Calculated properties

In₇PSb₆ (No. 119); PET-OMAD-S (machine-learned potential); second-order elastic constant C44 27.46 GPa; VRH Poisson's ratio 0.303; empirically predicted hardness H_V 3.060 GPa; polycrystalline longitudinal sound velocity 3.575 km/s; aggregate shear-wave velocity V_S 1.902 km/s; Debye temperature derived from elastic moduli 197.0 K
PbZn₂CdSe₂Te₂ (No. 8); OFR2; E_f -0.5 eV/atom
Cs₂SiCl₆ (No. 225); HSE06+BSE; E_b (lowest direct exciton) 1.548 eV; refractive index at 589 nm including excitonic effects 1.823
La₂AgAuO₆ (No. 6); MACE-MPA-0 (machine-learned potential); incompressibility 102 GPa
TiW6Ga (Amm2); PET-OMat-S (machine-learned potential); Hill shear modulus 90.84 GPa; E_Hill 240.9 GPa; VRH Poisson's ratio 0.326; polycrystalline longitudinal sound velocity 4.721 km/s; aggregate shear-wave velocity V_S 2.398 km/s; Debye temperature derived from elastic moduli 317.3 K
CaMgTe₂ (No. 166), -3.6% biaxial strain in the (0001) plane, other dimensions held; DFT (r2SCAN); strain energy per atom 27.57 meV/atom; avg. in-plane stress (+ = tension) -4.487 GPa
MgAgBi (No. 186); PBEsol+SOC; electronic density of states near the Fermi level (within about 0.2 eV) 0.215 states/eV per atom
Cr₇Ge (No. 200); DFT (r2SCAN); volume 12 Å^3/atom
ZnCN₂ (No. 166); DFT-PBEsol; electron band mass 0.69 m_e
Hf₂GaSb₃ (No. 115), at 6 GPa; vdW-DF3-opt2; electronic density of states near the Fermi level (within about 0.2 eV) 0.355 states/eV per atom
LaZnSn₂Si (No. 107); DFT-PBEsol; directionally averaged bare plasma frequency 5.598 eV; basal-plane Drude plasma energy ħω_p 6.638 eV; Drude plasma energy ħω_p along the c axis 2.425 eV; orientation-averaged ρλ product 14.14 10⁻¹⁶ Ω m²; in-plane ρλ product 10.33 10⁻¹⁶ Ω m²; ρ_0 × λ (∥ c) 53.89 10⁻¹⁶ Ω m²
ilmenite-type CaPbO₃; DFT (LDA); electron band mass 0.34 m_e
ZrTaSn (No. 129); optB88-vdW; electronic density of states near the Fermi level (within about 0.2 eV) 0.532 states/eV per atom
kesterite-type Cu₂ZnSnSe₄, -2% uniaxial strain along [001]; DFT (r2SCAN); volume 23 Å^3/atom [measured: unstrained Cu2ZnSnSe4 (I-42m): volume 22.93 Å³/atom (diffraction)]
MnAlF₅ (No. 71); hybrid DFT (HSE06); wavenumber of the lowest-lying optical phonon at the Brillouin zone centre (negative if imaginary) 53.02 cm^-1
CeCoGe₃ (No. 107), +1% uniaxial strain along [100]; DFT (LDA); volume 17 Å^3/atom [measured: unstrained CeCoGe3 (I4mm): volume 18.34 Å³/atom (diffraction)]
MgLaPd₂Ge (No. 119); MACE-MPA-0 (machine-learned potential); incompressibility 75 GPa
YPd₂As₂ (No. 164), on the lattice of YCu2As2; OFR2; electronic density of states near the Fermi level (within about 0.2 eV) 0.518 states/eV per atom
GaNbF₆ (No. 225); N12 (remark: without LO-TO splitting); top zone-centre optical mode 659 cm^-1
ordered In₀.₄Al₀.₆Sb (No. 119); DFT (r2SCAN); aggregate shear-wave velocity V_S 2.409 km/s; Debye temperature derived from elastic moduli 252.2 K
Cs₂H₄AsP (No. 44); r2SCAN+D3(BJ); E_f -0.4 eV/atom
MgAg2Te2 (P-3m1); DFT (r2SCAN); incompressibility 53 GPa
CsAcSeS (No. 10); DFT-PBEsol; E_f -1.8 eV/atom
Ti₂BP (No. 194); PBEsol+DMFT; largest paramagnetic-state d-shell local moment at long times 0.044 μ_B; maximum equal-time d-shell moment 1.544 μ_B; quasiparticle mass renormalisation 1.089
ScAl₅N₆ (No. 157); DFT-PBEsol (remark: doubtful); directional harmonic mean hole mass ⟨1/m_h*⟩⁻¹ 1.138 m_e
Tl₂HSI (No. 99); DFT-PBEsol; electron band mass 0.33 m_e
Sn₂Ge₃S₂Se₃ (No. 160); DFT-PBEsol (remark: doubtful: it relaxed to a cell whose proportions differ from the given one's by over 8%); E_f -0.3 eV/atom
HfPtPdAg (No. 119); AM05; volume 16 Å^3/atom
Ag₂CuSnS₄ (No. 82); DFT-PBEsol (remark: without LO-TO splitting); top zone-centre optical mode 327 cm^-1
YNbO₄ (No. 13); mBJ; theoretical minimum vertical band gap 4.444 eV [measured: YNbO4 (C2/c): band gap 4.1 eV (powder, absorption edge and luminescence excitation)]
3R-MoSe2 (R3m), +0.5% uniaxial strain along [1-100]; rVV10; volume 21 Å^3/atom
Be₂Sn₂PAs₃ (No. 5); PET-OMAD-S (machine-learned potential); volume 21 Å^3/atom